Computed values

| Formula | Space group | Case | Functional | Remark | Result | observed |
|---|---|---|---|---|---|---|
| Ni3Cu3Sn2 | Pm | -2% uniaxial strain along [100] | PBE | - | unit-cell edge length a 4.467 Å; b-axis length 4.357 Å; cell length c 5.606 Å; crystallographic density D<sub>x</sub> 9.195 g/cm^3; ⟨d<sub>NN</sub>⟩ 2.571 Å; shortest Cu nearest-neighbour distance 2.541 Å | - |
| rhombohedral Hg<sub>2</sub>AsF | R3m, no. 160 | at p = 10 GPa | PBEsol | - | unit-cell edge length a 4.623 Å; cell length c 10.54 Å; crystallographic density D<sub>x</sub> 12.64 g/cm^3; ⟨d<sub>NN</sub>⟩ 2.590 Å; d<sub>avg</sub> (Hg site to first-shell neighbours) 2.835 Å | - |
| tetragonal NiGd<sub>10</sub>Sb<sub>5</sub> | I422, no. 97 | - | PBE+U | - | unit-cell edge length a 12.06 Å; cell length c 6.137 Å | - |
| tetragonal Mn<sub>4</sub>BaO<sub>8</sub> | I4/m, no. 87 | - | PBE+U | - | unit-cell edge length a 9.750 Å; cell length c 3.158 Å | - |
| NaYPd10 | P6/mmm | -0.8% uniaxial strain along [0001] | PBEsol | - | unit-cell edge length a 5.225 Å; cell length c 8.714 Å; crystallographic density D<sub>x</sub> 9.478 g/cm^3; ⟨d<sub>NN</sub>⟩ 2.692 Å; shortest Na nearest-neighbour distance 3.017 Å; maximum first-shell bond length around sodium 3.017 Å | - |
| cubic NbHfLaKO<sub>6</sub> | F-43m, no. 216 | at p = 1.5 GPa | PBEsol | - | unit-cell edge length a 8.073 Å; crystallographic density D<sub>x</sub> 6.886 g/cm^3; ⟨d<sub>NN</sub>⟩ 2.169 Å; shortest Hf nearest-neighbour distance 2.046 Å; maximum first-shell bond length around hafnium 2.046 Å; volume change -0.769 % | - |
| orthorhombic BaTeF<sub>6</sub> | Fdd2, no. 43 | uniaxially strained by +1% along [010] | r²SCAN | - | unit-cell edge length a 15.05 Å; b-axis length 15.35 Å; cell length c 8.876 Å; crystallographic density D<sub>x</sub> 4.907 g/cm^3; ⟨d<sub>NN</sub>⟩ 2.122 Å; shortest Ba nearest-neighbour distance 2.600 Å | BaTeF6 (Fdd2): a = 15.059, b = 15.206, c = 9.005 Å (diffraction, on the paper's own axes) |
| monoclinic FeAs<sub>4</sub> | C2/c, no. 15 | +3% isotropic strain within the (100) plane | PBEsol | - | unit-cell edge length a 5.382 Å; b-axis length 11.38 Å; cell length c 12.19 Å; crystallographic density D<sub>x</sub> 6.330 g/cm^3; ⟨d<sub>NN</sub>⟩ 2.347 Å; shortest As nearest-neighbour distance 2.322 Å | - |
| monoclinic Al<sub>6</sub>MoTi | C2/m, no. 12 | - | r²SCAN | - | unit-cell edge length a 9.231 Å; b-axis length 3.775 Å; cell length c 7.623 Å; crystallographic density D<sub>x</sub> 4.193 g/cm^3; ⟨d<sub>NN</sub>⟩ 2.679 Å; ∠(a, c) of the conventional cell 114.3 ° | - |
| monoclinic Mn<sub>3</sub>Y<sub>2</sub>Sb<sub>3</sub>O<sub>14</sub> | C2/m, no. 12 | - | PBE+U | - | unit-cell edge length a 12.32 Å; b-axis length 7.344 Å; cell length c 7.281 Å; ∠(a, c) of the conventional cell 123.9 ° | - |
| H-phase AlTi<sub>2</sub>C | - | - | PBEsol | - | unit-cell edge length a 3.037 Å; cell length c 13.63 Å; crystallographic density D<sub>x</sub> 4.111 g/cm^3; ⟨d<sub>NN</sub>⟩ 2.284 Å | a = 3.058, c = 13.649 Å (polycrystal), density = 4.11 g/cm³ |
| WMo3Te8 | Pmm2 | +0.5% uniaxial strain along [100] | rev-vdW-DF2 | - | unit-cell edge length a 3.552 Å; b-axis length 14.06 Å; cell length c 6.117 Å; crystallographic density D<sub>x</sub> 8.112 g/cm^3; ⟨d<sub>NN</sub>⟩ 2.731 Å; shortest Te nearest-neighbour distance 2.730 Å | - |
| Fe2PtNi | Pmmm | - | PBEsol | - | unit-cell edge length a 2.610 Å; b-axis length 3.613 Å; cell length c 5.154 Å; crystallographic density D<sub>x</sub> 12.49 g/cm^3; ⟨d<sub>NN</sub>⟩ 2.483 Å | - |
| rhombohedral Hf<sub>2</sub>CSi | R-3m, no. 166 | at p = 2 GPa | PBE | - | unit-cell edge length a 3.284 Å; cell length c 19.84 Å; crystallographic density D<sub>x</sub> 10.68 g/cm^3; ⟨d<sub>NN</sub>⟩ 2.405 Å; shortest Hf nearest-neighbour distance 2.278 Å; maximum first-shell bond length around hafnium 2.278 Å | - |
| orthorhombic GaNi<sub>2</sub>Sb | Pmn2<sub>1</sub>, no. 31 | uniaxially strained by +2.4% along [001] | PBEsol | - | unit-cell edge length a 3.632 Å; b-axis length 5.461 Å; cell length c 6.007 Å; crystallographic density D<sub>x</sub> 8.610 g/cm^3; ⟨d<sub>NN</sub>⟩ 2.420 Å; shortest Ni nearest-neighbour distance 2.387 Å | - |
| hexagonal Zn<sub>4</sub>CuAs<sub>3</sub> | P-6m2, no. 187 | - | PBEsol | - | unit-cell edge length a 4.405 Å; cell length c 8.371 Å; crystallographic density D<sub>x</sub> 6.490 g/cm^3; ⟨d<sub>NN</sub>⟩ 2.587 Å | - |
| tetragonal AlNaSi | P4/nmm, no. 129 | +1.5% isotropic strain within the (001) plane | PBEsol | - | unit-cell edge length a 4.164 Å; cell length c 7.231 Å; crystallographic density D<sub>x</sub> 2.068 g/cm^3; ⟨d<sub>NN</sub>⟩ 2.747 Å; shortest Na nearest-neighbour distance 3.097 Å; maximum first-shell bond length around sodium 3.549 Å | unstrained AlNaSi (anti-PbFCl type, tetragonal, P4/nmm): a = 4.122, c = 7.363 Å (XRD) |
| trigonal Cr<sub>2</sub>Si | P-3m1, no. 164 | -2.4% isotropic strain within the (11-20) plane | PBE | doubtful | unit-cell edge length a 4.029 Å; cell length c 4.838 Å; crystallographic density D<sub>x</sub> 6.316 g/cm^3; ⟨d<sub>NN</sub>⟩ 2.401 Å; shortest Cr nearest-neighbour distance 2.392 Å; maximum first-shell bond length around chromium 2.943 Å | - |
| orthorhombic SnCoAuF<sub>7</sub> | Cmcm, no. 63 | - | PBE+U | - | unit-cell edge length a 6.601 Å; b-axis length 10.47 Å; cell length c 8.103 Å | - |
| hexagonal Pb<sub>4</sub>Mn<sub>8</sub>Y<sub>3</sub> | P6<sub>3</sub>mc, no. 186 | - | PBE | - | unit-cell edge length a 9.169 Å; cell length c 8.001 Å | - |
| trigonal Bi<sub>3</sub>Te<sub>2</sub>Se | P3m1, no. 156 | -2.4% isotropic strain within the (0001) plane | PBE+D3(BJ) | - | unit-cell edge length a 4.249 Å; cell length c 24.09 Å; crystallographic density D<sub>x</sub> 8.473 g/cm^3; ⟨d<sub>NN</sub>⟩ 3.029 Å; shortest Bi nearest-neighbour distance 2.884 Å; maximum first-shell bond length around bismuth 3.241 Å | - |
| monoclinic ordered Hg<sub>0.5</sub>Zn<sub>0.5</sub>Se<sub>0.5</sub>Te<sub>0.5</sub> | P2, no. 3 | +3% isotropic strain within the (001) plane | PBEsol | - | unit-cell edge length a 7.544 Å; b-axis length 4.411 Å; cell length c 9.328 Å; crystallographic density D<sub>x</sub> 7.584 g/cm^3; ⟨d<sub>NN</sub>⟩ 2.562 Å; shortest Zn nearest-neighbour distance 2.422 Å | - |
| kagome Sn<sub>6</sub>Mn<sub>6</sub>Lu | P6/mmm, no. 191 | -1% isotropic strain within the (0001) plane | PBE | - | unit-cell edge length a 5.376 Å; cell length c 8.978 Å; crystallographic density D<sub>x</sub> 8.993 g/cm^3; ⟨d<sub>NN</sub>⟩ 2.739 Å; shortest Lu nearest-neighbour distance 2.976 Å; maximum first-shell bond length around lutetium 3.489 Å | unstrained Sn6Mn6Lu (P6/mmm): a = 5.508, c = 8.989 Å (powder X-ray diffraction) |
| GeSiO4 | C2 | +1.6% biaxial strain in the (001) plane | LDA | - | unit-cell edge length a 4.970 Å; b-axis length 9.014 Å; cell length c 8.246 Å; crystallographic density D<sub>x</sub> 2.962 g/cm^3; ⟨d<sub>NN</sub>⟩ 1.641 Å; shortest Si nearest-neighbour distance 1.604 Å | - |
| cubic Mg<sub>3</sub>Sb<sub>2</sub>P<sub>4</sub> | P-43m, no. 215 | - | PBEsol | - | unit-cell edge length a 6.107 Å; crystallographic density D<sub>x</sub> 3.210 g/cm^3; ⟨d<sub>NN</sub>⟩ 2.636 Å; shortest Sb nearest-neighbour distance 2.630 Å; maximum first-shell bond length around antimony 2.659 Å | - |
| ε-SnAg<sub>3</sub> | - | uniaxially strained by -1.6% along [001] | PBE | - | unit-cell edge length a 4.906 Å; b-axis length 6.148 Å; cell length c 5.136 Å; crystallographic density D<sub>x</sub> 9.484 g/cm^3; ⟨d<sub>NN</sub>⟩ 2.958 Å; shortest Sn nearest-neighbour distance 2.969 Å | SnAg3 (Pmmn): a = 2.99, c = 4.81 Å (on the paper's own axes); unstrained SnAg3 (Pmmn): density = 9.83 g/cm³ (aged filings) |
| orthorhombic ordered Hf<sub>0.5</sub>Ti<sub>0.5</sub>O<sub>2</sub> | Pmmn, no. 59 | - | PBE | - | unit-cell edge length a 3.465 Å; b-axis length 3.537 Å; cell length c 10.48 Å; crystallographic density D<sub>x</sub> 7.506 g/cm^3; ⟨d<sub>NN</sub>⟩ 1.981 Å; shortest Ti nearest-neighbour distance 1.940 Å | Hf0.5Ti0.5O2 (Pbcn): density = 7.21 g/cm³ |
| rhombohedral ScLiS<sub>2</sub> | R-3m, no. 166 | -1% isotropic strain within the (0001) plane | PBEsol | - | unit-cell edge length a 3.610 Å; cell length c 18.09 Å; crystallographic density D<sub>x</sub> 2.832 g/cm^3; ⟨d<sub>NN</sub>⟩ 2.560 Å; shortest Li nearest-neighbour distance 2.597 Å; maximum first-shell bond length around lithium 2.597 Å | unstrained ScLiS2 (α-NaFeO2 type, R-3m): a = 3.687, c = 18.318 Å |
| hexagonal SnNiLaH<sub>2</sub> | P6<sub>3</sub>/mmc, no. 194 | uniaxially strained by +1.5% along [0001] | PBE | - | unit-cell edge length a 4.430 Å; cell length c 8.862 Å; crystallographic density D<sub>x</sub> 7.019 g/cm^3; ⟨d<sub>NN</sub>⟩ 1.998 Å; shortest H nearest-neighbour distance 1.601 Å; maximum first-shell bond length around hydrogen 1.601 Å | - |
| hexagonal NiPtCo<sub>6</sub> | P-6m2, no. 187 | uniaxially strained by +1% along [11-20] | PBEsol | - | unit-cell edge length a 5.029 Å; cell length c 4.023 Å; crystallographic density D<sub>x</sub> 11.37 g/cm^3; ⟨d<sub>NN</sub>⟩ 2.446 Å; shortest Ni nearest-neighbour distance 2.486 Å; maximum first-shell bond length around nickel 2.541 Å | - |
| monoclinic ordered Zr<sub>0.25</sub>Ti<sub>0.75</sub>O<sub>2</sub> | C2/m, no. 12 | +2% isotropic strain within the (001) plane | LDA | - | unit-cell edge length a 9.375 Å; b-axis length 6.132 Å; cell length c 4.511 Å; crystallographic density D<sub>x</sub> 4.646 g/cm^3; ⟨d<sub>NN</sub>⟩ 1.960 Å; shortest Zr nearest-neighbour distance 2.062 Å | - |
| rock-salt SnSe | - | - | PBEsol | - | unit-cell edge length a 5.942 Å; crystallographic density D<sub>x</sub> 6.259 g/cm^3; ⟨d<sub>NN</sub>⟩ 2.971 Å; shortest Sn nearest-neighbour distance 2.971 Å; maximum first-shell bond length around tin 2.971 Å | a = 5.99 Å (NaCl type, 298 K); SnSe (Pnma): density = 6.2 g/cm³ |